## Bi2Ca (Cmcm, no. 63)
B3LYP results
average volume per atom: 33.1 A^3/atom
measured: volume = 30.82 Å³/atom (diffraction)

## brucite MgO2H2 (P-3m1, no. 164)
DFT-PBEsol results
lattice parameter a: 3.151 angstrom
lattice parameter c: 4.579 angstrom
measured: a = 3.13, c = 4.74 Å (brucite)

## CsCl-type RuTi
BEEF-vdW results
average volume per atom: 14.7 A^3/atom
measured: volume = 14.42 Å³/atom (diffraction)

## CdSiP2 chalcopyrite
DFT (r2SCAN) results
orientation-averaged shear modulus G: 42.5 GPa
isotropic Young's modulus: 109 GPa
ν (polycrystalline): 0.281
C11: 127 GPa
C12: 58.6 GPa
C13: 66.9 GPa

## RuIn3 (P42/mnm), on the r2SCAN structure
r2SCAN0 results
calculated bandgap energy: 1.29 eV

## MnBr2 (P-3m1, no. 164)
r2SCAN+U+rVV10 results
local spin moment on Mn: 4.57 μB
measured: ordered moment = 5 μB (CdI2 type, for Mn)

## rhombohedral CsGeCl3 (R3m, no. 160), geometry from r2SCAN plus rVV10 nonlocal correlation
PBE0 results
calculated minimum direct band gap: 3.09 eV

## SnMnPd2 (Fm-3m, no. 225)
LAK results
average volume per atom: 17.4 A^3/atom
measured: volume = 16.25 Å³/atom (diffraction)